First-principles data

Cr₂Co [I4/mmm, no. 139] by r²SCAN-L => DOS near EF (about ±0.2 eV) 0.735 states/eV per atom, mean Fermi velocity ⟨vF⟩ 3.440 10⁵ m/s
BaSr₂CaTe₄ [P2/m, no. 10], Bi substitutional on Te (next to 2 Ba, 1 Ca and 3 Sr), 1 of 16 replaced by r²SCAN+rVV10 => net magnetic moment of the simulation cell (spin only) 1 μ_B, largest single-site spin moment (m_max) 0.499 μ_B
Sn2BiSbSe5 [Cm] by PET-OMAD-S+D3(BJ) (machine-learned potential) => E_form -0.34 eV/atom
V3Te2 [I4/mmm], S substituting for Te, 1 in 10 by rev-vdW-DF2 (remark: doubtful: it includes the strain energy of another functional's geometry) => energy of substitution -1.62 eV
Ge3C2 [Imm2], (110) surface, 11.4 Å film by r2SCAN => EA 4.48 eV
CaCo₂P₂ [I4/mmm, no. 139] by PBEsol => a 3.796 Å, cell parameter along the c axis 9.424 Å, ρ_calc 5.378 g cm⁻³, average nearest-neighbor distance ⟨dNN⟩ 2.358 Å, shortest interatomic contact 2.210 Å [measured: a = 3.857 Å (270 K, neutron powder diffraction)]
WMoAl₂N₄(112̄0) [P3m1, no. 156], 6.0 Å thick film by r2SCAN => valence band maximum below the vacuum level 4.10 eV
Mg₂Zn₃O₅ [Cm, no. 8], Mn substitutional on Zn (site 1 of 2), 1 of 9 replaced by PBE0 => theoretical largest spacing between adjacent energy levels near the Fermi level 3.168 eV, theoretical gap between the highest occupied and lowest unoccupied levels 3.168 eV, net magnetic moment of the simulation cell (spin only) 5 μ_B, largest single-site spin moment (m_max) 4.479 μ_B [measured: Zn0.6Mg0.4O (alloy, wurtzite, P63mc): optical gap 4.35 eV (film, 298 K, approximate, excitonic absorption edge, barrier layers, optical transmittance)]
Sr2V2O7 [P-1], neutral Sr interstitial, 44-atom cell by PBEsol+DMFT => largest screened d-shell local moment in the paramagnetic phase 0.966 μ_B, largest instantaneous d-electron local moment 1.600 μ_B
GaAl₆As₇ [R3, no. 146], neutral Al monovacancy (site 2 of 2), supercell size: 56 atoms by r2SCAN => net magnetic moment of the simulation cell (spin only) 3 μ_B, largest single-site spin moment (m_max) 0.332 μ_B
Ir₃Si₇ [Im3̄m, no. 229], neutral Ir monovacancy, supercell size: 40 atoms by HSE06 => theoretical gap between the highest occupied and lowest unoccupied levels 0.000 eV
δ-PtBi₂ by r²SCAN+SOC => theoretical bandgap energy 0.00 eV [measured: PtBi2 (Pa-3): band gap 0 eV (a metal, no gap)]